Computed values

[HSE06+D3] Ca2 Cu1 O3 (space group Immm, orthorhombic): mean atomic volume = 12 Å³/atom [lab value: volume = 12.56 Å³/atom (diffraction)]
[rVV10] B2 U1 (space group P6/mmm, hexagonal): mean atomic volume = 11 Å³/atom [lab value: volume = 11.28 Å³/atom (diffraction)]
[DFT (LDA)] fluorite TbO2, explicit 4f valence electrons: mean atomic volume = 12 Å³/atom [lab value: volume = 11.81 Å³/atom (diffraction)]
[DFT-r2SCAN] Ag1 Al1 Te2 (space group I-42d, tetragonal): mean atomic volume = 31 Å³/atom [lab value: volume = 29.31 Å³/atom (diffraction)]
[DFT-r2SCAN] YAl2 (space group Fd-3m): mean atomic volume = 20 Å³/atom
[r²SCAN+rVV10] Pb3 Zr5 (space group P63/mcm, hexagonal): mean atomic volume = 23 Å³/atom [lab value: volume = 23.04 Å³/atom (diffraction)]
[BLYP] CaC2-type KO2: mean atomic volume = 18 Å³/atom [lab value: volume = 18.16 Å³/atom (diffraction)]
[MS2] DyNiSb (space group F-43m): mean atomic volume = 20 Å³/atom [lab value: volume = 20.92 Å³/atom (diffraction)]
[r²SCAN+D4] XA-type Fe2CoSi: mean atomic volume = 11 Å³/atom
[DFT-r2SCAN] BaCrO4 (space group Pnma): mean atomic volume = 16 Å³/atom [lab value: volume = 15.38 Å³/atom (diffraction)]
[PET-OMat (a learned potential that was trained on PBE), at its own relaxed structure and not DFT's] ScAg2 (space group I4/mmm): mean atomic volume = 19 Å³/atom
[DFT-PBE] In1 Na1 Se2 (space group R-3m, rhombohedral): mean atomic volume = 25 Å³/atom [lab value: volume = 23.79 Å³/atom (diffraction)]
[RPBE] Zr3Al (space group Pm-3m): mean atomic volume = 21 Å³/atom [lab value: volume = 21.18 Å³/atom (diffraction)]
[vdW-DF2] Li2In2GeSe6 (space group Cc): mean atomic volume = 29 Å³/atom [lab value: volume = 25.68 Å³/atom (296 K, diffraction)]
[AM05] Pb1 Pt1 (space group P63/mmc, hexagonal): mean atomic volume = 22 Å³/atom [lab value: volume = 21.49 Å³/atom (diffraction)]
[r²SCANh] Au1 Ga2 (space group Fm-3m, cubic): mean atomic volume = 19 Å³/atom [lab value: volume = 18.57 Å³/atom (diffraction)]
[rVV10] Cs3 Cu2 I5 (space group Pnma, orthorhombic): mean atomic volume = 42 Å³/atom [lab value: volume = 42.61 Å³/atom (diffraction)]
[RPBE] Bi3 Cs1 Se5 (space group Pnma, orthorhombic): mean atomic volume = 36 Å³/atom [lab value: volume = 32.86 Å³/atom (293 K, diffraction)]
[revTPSS] Al1 N1 (space group F-43m, cubic): mean atomic volume = 11 Å³/atom [lab value: Al1 N1 (P63mc): volume = 10.43 Å³/atom (diffraction)]
[vdW-DF-cx] Cs2 Ge3 Se8 Zn1 (space group P212121, orthorhombic): mean atomic volume = 29 Å³/atom [lab value: volume = 30.14 Å³/atom (293 K, diffraction)]
[revPBE+D3] NaNO2 (space group Imm2): mean atomic volume = 14 Å³/atom [lab value: volume = 13.83 Å³/atom (diffraction)]
[revTPSS] BiCdO2Cl (space group P21/m): mean atomic volume = 19 Å³/atom [lab value: volume = 18.65 Å³/atom (293 K, diffraction)]
[r²SCAN0] defect chalcopyrite ZnGa2Se4: mean atomic volume = 24 Å³/atom
[PBE+D3] tetragonal KN3 (space group I4/mcm): mean atomic volume = 16 Å³/atom [lab value: volume = 16.62 Å³/atom (diffraction)]
[DFT-HSE06] L12 Mn3Ir: mean atomic volume = 15 Å³/atom
[revTPSS] Ni2MnIn (space group Fm-3m): mean atomic volume = 13 Å³/atom [lab value: volume = 13.96 Å³/atom (diffraction)]
[vdW-DF-cx] colquiriite LiCaAlF6: mean atomic volume = 12 Å³/atom [lab value: volume = 11.63 Å³/atom (diffraction)]
[DFT-PBE] V2AlC MAX phase (space group P63/mmc): mean atomic volume = 12 Å³/atom
[rev-vdW-DF2] CaFe4Sb12 skutterudite: mean atomic volume = 23 Å³/atom
[MS2] Ge1 S3 Sn1 (space group P21/c, monoclinic): mean atomic volume = 26 Å³/atom [lab value: volume = 24.47 Å³/atom (diffraction)]
[revTPSS] hexagonal Pd2Si: mean atomic volume = 14 Å³/atom [lab value: volume = 13.94 Å³/atom (diffraction)]
[vdW-DF2] CoP3 (space group Im-3): mean atomic volume = 16 Å³/atom [lab value: volume = 14.33 Å³/atom (diffraction)]